Compound, Space group, System, Method, Remark, Volume per atom [Å³/atom], expt.
CuBiZrS4, Imma, at 2 GPa, DFT (PBEsol), -, 21.0, -
SrNiGe3, I4mm, -, DFT (r2SCAN), -, 19.0, -
Ga3AlAs4, Amm2, -, GFN1-xTB (tight binding), -, 23.4, -
LaCuSi, P-6m2, -, PET-OMat-S (machine-learned potential), -, 21.4, LaCuSi (P63/mmc): volume = 21.41 Å³/atom (diffraction)
Mg2AsP7, P1, -2% biaxial strain in the (001) plane, hybrid DFT (HSE06), -, 19.5, -
Hg5Se4Te, R3m, -, SevenNet-0 (machine-learned potential), -, 32.0, -
In4GaPAs4, R3m, -, DFT (r2SCAN), -, 26.8, -
TaNbIr4Al6, I4/mmm, -, PET-OMat-S (machine-learned potential), -, 14.8, -
NbFe2, I4/mmm, -, DFT (r2SCAN), -, 13.7, -
NbAu2, I4/mmm, -, OFR2, -, 17.1, NbAu2 (P6/mmm): volume = 16.89 Å³/atom (diffraction)
TaIr, P4/mmm, -, rev-vdW-DF2, -, 15.9, TaIr (Pmma): volume = 15.47 Å³/atom (diffraction)
RbGaBrCl2, P1, -, DFT (PBEsol), -, 33.4, -
Cu3AgGe2Se2Te4, P1, -, DFT (PBEsol), -, 25.4, -
CClN, Pmmn, at 3 GPa, r²SCAN+D3(BJ), -, 16.2, CClN (Pmmn) at ambient pressure: volume = 21.63 Å³/atom (diffraction)
Hf2GeN, P63/mmc, +2.4% biaxial strain in the (0001) plane, rev-vdW-DF2, -, 15.6, -
PtAg, Pmmn, -, hybrid DFT (HSE06), doubtful, 16.2, -
SrRhCoP2, I-4m2, -, DFT (LDA), -, 16.5, -
TiMnGa2, P4/mmm, -, DFT (PBEsol), -, 13.9, -
La6MoSe12, R-3, -, PET-OMAD-S (machine-learned potential), -, 28.2, -
PtAg2Cu, Cmmm, -, hybrid DFT (HSE06), -, 15.6, -
Zr2VMo, Fm-3m, -, TPSS, not the ground state, 18.6, -
Nb2Ru, P-3m1, -, HSE12s, -, 16.1, -
ScVO4, Cmcm, -, DFT (PBEsol), -, 12.9, ScVO4 (I41/amd): volume = 11.72 Å³/atom (diffraction)
La2Al3Ga, Pmm2, -, HISS, -, 25.1, -
HfVPtS6, P3m1, -, r²SCAN+rVV10, -, 19.6, -
Hf4C, Pm-3m, -, DFT (r2SCAN), -, 18.9, -
Sr2Bi2O7, Imma, -1.6% uniaxial strain along [001], r²SCAN+D3(BJ)+SOC, -, 14.9, -
La3SbBiAs, C2/c, at 0.5 GPa, DFT (r2SCAN), -, 33.7, -
Bi2Sb4O8S, P-1, -, DFT (r2SCAN), -, 18.8, -
TaNi2Al3, P4/mmm, -, DFT (PBEsol), -, 13.2, -
CdZn3TeSSe2, Amm2, -, vdW-DF3-opt1, -, 24.5, -
MgIn2GeN4, Pm, -, mBEEF, -, 13.8, -